Simulation summary

Crystal  Space group  System  Functional  Remark  Result  observed
FeIrO4  #109  -  r²SCAN (on a learned potential's structures, which DFT didn't relax again where its forces were small, with any size correction from that potential's own relaxations)  -  migration barrier for O by vacancies along the easiest path 1.04 eV  -
Cu4Ag  I4/m  (100) surface  r2SCAN meta-GGA  -  surface energy 1.5 J/m²  -
Hf5CN4  #166  isolated Ag impurity  r2SCAN meta-GGA  -  heat of solution of Ag on Hf's site 2.12 eV; heat of solution of Ag on Hf's site at saturation 2.12 eV; change of volume by one atom of Ag on Hf's site 3.4 Å³  -
SrCu2GeSe4  P3121  -  an optimally tuned hybrid (PBE-based, with a spin-orbit correction)  -  calculated excess of the least direct gap over the band gap, by the optimally tuned hybrid 0.01 eV  -
clinopyroxene CaZnGe2O6  #15  -  HSE06 hybrid DFT  -  calculated least direct gap 4.65 eV  -
BaNiO2  #63  -  r2SCAN meta-GGA  -  calculated band gap 0.8 eV  -
La6Fe9Al4As  #140  (001) surface plane  r2SCAN meta-GGA  on the La side of (001)  barrier to splitting gaseous N2 in r2SCAN 0.00 eV  -
Bi12NiO20  #197  (110) surface plane, slab: large  r2SCAN meta-GGA  -  adsorption energy of H by r2SCAN -2.03 eV; adsorption energy of CH3 by r2SCAN -0.77 eV; adsorption energy of H less that of CH3 by r2SCAN -1.26 eV  -
Ni2MnGa  #225  -  r2SCAN meta-GGA  -  volume 12 Å³ per atom  -
Hg15Cd16CoO16Se16  #1  -  r2SCAN meta-GGA  the magnetic order is undecided  net magnetic moment 0.0 μB per atom  -
PbZr4S8  #166  -  r2SCAN meta-GGA  -  formation energy -1.6 eV per atom  -
tetragonal barium tungstate  -  -  B3LYP  -  formation energy -2.9 eV per atom  formation enthalpy -407.7 kcal/mol (298 K)
ZrSnO4  Cmmm  Ni on Sn's site  the study of a defect (r²SCAN, against HSE06's band edges)  -  defect's formation energy in mid-gap, under the growth that favours it 1.94 eV  -
CuAl2-type dimanganese boride  -  (310) surface plane  r2SCAN meta-GGA  -  surface energy 2.6 J/m²  -
MgBeSn2As4  #82  Ga substitutional on Sn  the study of a defect (r²SCAN+rVV10, against HSE06's band edges)  -  defect's formation energy in mid-gap, under the growth that favours it 0.37 eV  -
Mg2ZnS3  #36  -  r2SCAN meta-GGA  -  density 2.69 g/cm³; energy above competing phases 24 meV/atom; cohesive energy 3.71 eV/atom  -
HfZr2N4  #62  -  r2SCAN meta-GGA  -  volume 12 Å³ per atom  -
chalcopyrite CdGeP2  I-42d  (110) surface  r²SCAN+rVV10  -  ionization potential 5.6 eV  -
strontium aluminate  #14  -  an optimally tuned hybrid with spin-orbit coupling  -  calculated band gap 7.9 eV  SrAl2O4 (P21): band gap 6.5 eV
K2MgGeTe4  I-42m  -  r²SCAN+rVV10  -  shear modulus 13 GPa; Young's modulus 33 GPa  -
UPd2Ge2  #139  -  r2SCAN meta-GGA  -  net magnetic moment 0.0 μB per atom  -
brannerite-type zinc metavanadate  -  -  HSE06 hybrid DFT  -  calculated least direct gap 3.85 eV  smallest direct gap 2.6 eV (powder, diffuse reflectance)
Mg8Hg3SnS12  #1  -  r²SCANh  -  volume 24 Å³ per atom  -
TiFe6Ge6  #191  -  r2SCAN meta-GGA  -  net magnetic moment 0.0 μB per atom  -
HfZr5N3  #12  -  r2SCAN meta-GGA  -  net magnetic moment 0.0 μB per atom  -
ceria (CeO2)  Fm-3m  -  r2SCAN meta-GGA  -  density 7.11 g/cm³; energy above competing phases -129 meV/atom; cohesive energy 6.94 eV/atom  density 7.215 g/cm³
WMoO6  #38  -  an optimally tuned hybrid (PBE-based, with a spin-orbit correction)  -  calculated excess of the least direct gap over the band gap, by the optimally tuned hybrid 0.13 eV  -
LaCoAsH  #129  -  r2SCAN meta-GGA  -  bulk modulus 85 GPa  -
La2Ni2Si2C  #12  -  r2SCAN meta-GGA  -  net magnetic moment 0.0 μB per atom  -
ZnBeSi2N4  #82  -  r2SCAN meta-GGA  -  electronic permittivity by r2SCAN 4.61  -
MgHg2  #139  (211) surface plane  r2SCAN meta-GGA  -  surface energy 0.5 J/m²  -
CePd7Au4  P-1  (001) surface  r2SCAN meta-GGA  -  surface energy 1.0 J/m²  -